Computed values

HISS predicts that Fe1 Mn1 Sn1 V1 (F$\bar{4}$3m) (remark: doubtful) has a theoretical E$_{g}$ of 1.48 eV.
LDA predicts that wurtzite gallium(III) arsenide (P6$_{3}$mc) ((11$\bar{2}$0) biaxial strain, ε = -0.5%) has a mean atomic volume of 22.2 Å^3/atom. Experiment gives unstrained GaAs (F-43m) a volume of 22.59 Å³/atom (diffraction).
SevenNet-l3i5 (machine-learned potential) gives MgRh2AgB (P4/mmm) a heat of formation of -0.22 eV per atom.
PBEsol gives Ba1 O7 Si2 Zr1 (C2) a G$_{VRH}$ of 57.88 GPa, an isotropic Young's modulus in the Voigt–Reuss–Hill (VRH) scheme of 151.0 GPa, a VRH Poisson's ratio of 0.304, a polycrystalline longitudinal sound velocity of 6.787 km s⁻¹ and a polycrystalline shear wave velocity of 3.599 km s⁻¹.
mBEEF gives Hf1 Mo1 S6 Ta1 (P3m1) (remark: doubtful: it includes the strain energy of another functional's geometry) a heat of formation of -1.04 eV per atom.
PBEsol predicts that tricopper silicide (Cmmm) has an electron-phonon resistivity at 300 K of 6.8 μΩ-cm. In the lab, Cu3Si (phase not stated) shows a resistivity of 53 μΩ cm (film, 293 K).
DD-r2SCANH gives MgTiO3 (Pnma) (on the lattice of MgSiO3) a theoretical E$_{g}$^dir of 4.665 eV. When unstrained MgTiO3 (geikielite, R-3) is measured, the band gap is 3.7 eV.
PBEsol gives Al1 As1 B5 P5 (Pm) (uniaxially strained by +2% along [010]) a mean density of states in a window of roughly ±0.4 eV centred on E$_{F}$ of 0.064 states/eV per atom, an E$_{strained}$ − E$_{unstrained}$ of 3.225 meV/atom and a uniaxial stress (tension positive) of 4.232 GPa.
PBE0 gives MgZn3O4 (Cmmm) a theoretical E$_{g}$^dir of 3.824 eV. As measured, Mg0.25Zn0.75O (alloy, wurtzite, P63mc) has a band gap of 3.8 eV (film, 300 K, optical absorption).
PBEsol predicts that Ag2 Au1 Mg3 (P4/mmm) has a mean density of states in a window of roughly ±0.2 eV centred on E$_{F}$ of 0.290 states/eV per atom, a G$_{VRH}$ of 35.35 GPa, an isotropic Young's modulus in the Voigt–Reuss–Hill (VRH) scheme of 92.24 GPa, a C$_{11}$ of 100.3 GPa, a C$_{12}$ of 61.77 GPa and a C$_{13}$ of 71.63 GPa.
WC predicts that Ca2 Ga1 Ir1 Ru1 Si1 (Pmm2) (+2.25% [010]/[100] shear strain) has a theoretical E$_{g}$ of 0.00 eV.
PET-OMat-S+D3(BJ) (machine-learned potential) predicts that SrLi2GeS2Se2 (C2) (-2% biaxial strain in the (001) plane) has a mean atomic volume of 21.3 Å^3/atom.
MACE-MPA-0 (machine-learned potential) gives mercuric peroxide (Pa$\bar{3}$) a lowest optical-branch frequency at the BZ center (negative for an imaginary mode) of 38.01 cm-1.
r2SCAN+D4 predicts that CuInSiS4 (I-4) (-0.5% biaxial strain in the (001) plane) has an ε(0) of 8.9.
r²SCAN predicts that Ag1 Ba1 Sn3 (I4mm) (same cell size and shape as BaCuSn$_{3}$) has a mean distance to the closest neighbouring atom of 2.903 angstrom and a mean bond length between the Ag site and its 5 nearest neighbours of 2.739 angstrom.
rVV10 predicts that Hf1 S2 Te2 V1 (P$\bar{6}$m2) has a lowest optical-branch frequency at the BZ center (negative for an imaginary mode) of 20.91 cm-1.
HSE06 predicts that dilithium peroxide (P$\bar{6}$2m) has a theoretical E$_{g}$^dir of 4.995 eV. As measured, LiO (P63/mmc) has an optical gap of 3.0 eV (powder, 295 K, UV/Vis diffuse reflectance).
r²SCAN gives ordered In$_{0.75}$Al$_{0.25}$Sb$_{0.25}$As$_{0.75}$ (Pmm2) a mean atomic volume of 28.6 Å^3/atom.
PBEsol predicts that Cl4 In1 Na2 Tl1 (P2/m) has an ε(0) of 15.0.
LDA (VWN) predicts that tantalum(IV) telluride (P6$_{3}$/mmc) (same cell size and shape as VTe$_{2}$) has a mean density of states in a window of roughly ±0.2 eV centred on E$_{F}$ of 0.818 states/eV per atom.
r²SCAN predicts that Co1 Mo1 Ti1 V1 (F$\bar{4}$3m) has a mean density of states in a window of roughly ±0.2 eV centred on E$_{F}$ of 0.598 states/eV per atom, a mean carrier speed at the Fermi energy of 2.435 10⁵ m/s, a ħω_p (directional average) of 2.975 eV and a ρ$_{0λ}$ averaged over transport directions of 20.90 10⁻¹⁶ Ω m².
MS0 gives Al7 As3 N1 P3 (R3m) an average electron effective mass of 0.28 m_e.
HSE12s predicts that Al1 In2 La1 (P4/mmm) has a mean density of states in a window of roughly ±0.2 eV centred on E$_{F}$ of 0.484 states/eV per atom, a G$_{VRH}$ of 36.62 GPa, an isotropic Young's modulus in the Voigt–Reuss–Hill (VRH) scheme of 90.64 GPa, a C$_{11}$ of 106.0 GPa, a C$_{12}$ of 33.30 GPa and a C$_{13}$ of 34.21 GPa.
PET-OMat-S (machine-learned potential) gives Ag1 Cu1 Sc1 (I4mm) a G$_{VRH}$ of 38.40 GPa, an isotropic Young's modulus in the Voigt–Reuss–Hill (VRH) scheme of 101.2 GPa, a C$_{11}$ of 114.8 GPa, a C$_{12}$ of 87.73 GPa, a C$_{13}$ of 69.01 GPa and a C$_{33}$ of 156.3 GPa.
WC predicts that Ga4 Sr3 (Immm) has a lowest optical-branch frequency at the BZ center (negative for an imaginary mode) of 54.43 cm-1.
r²SCAN gives AuSnSb (P3m1) (at 6 GPa) a relative change in volume ΔV/V$_{0}$ of -7.093 %.
PBEsol+U gives Ba2 Mn1 O3 (Immm) a mean density of states in a window of roughly ±0.2 eV centred on E$_{F}$ of 0.139 states/eV per atom, a degree of spin polarisation around E$_{F}$ of -29.35 % and a largest on-site spin moment of 3.768 Bohr magnetons.
PBEsol gives Hf1 N2 O1 Zr1 (I4mm) an incompressibility of 162 GPa.
LDA predicts that ordered Na$_{2}$Al$_{0.5}$In$_{0.5}$I$_{3}$ (C2/m) (remark: doubtful) has an average electron effective mass of 0.29 m_e.
LDA predicts that O4 Sb1 Sc1 (C2/m) has a theoretical E$_{g}$ of 2.97 eV.
HSE06 predicts that Ag1 S2 Se1 Sr1 Y1 (Cmcm) has a theoretical density of 4.840 g cm⁻³, a mean distance to the closest neighbouring atom of 2.656 angstrom, a cell parameter a of 4.054 angstrom, a unit-cell edge length b of 13.60 angstrom, a lattice constant c of 10.64 angstrom and a mean bond length between the Sr site and its 10 nearest neighbours of 3.339 angstrom.
SOGGA11 predicts that BaMgPtGe2 (I-4m2) has a heat of formation of -0.71 eV per atom.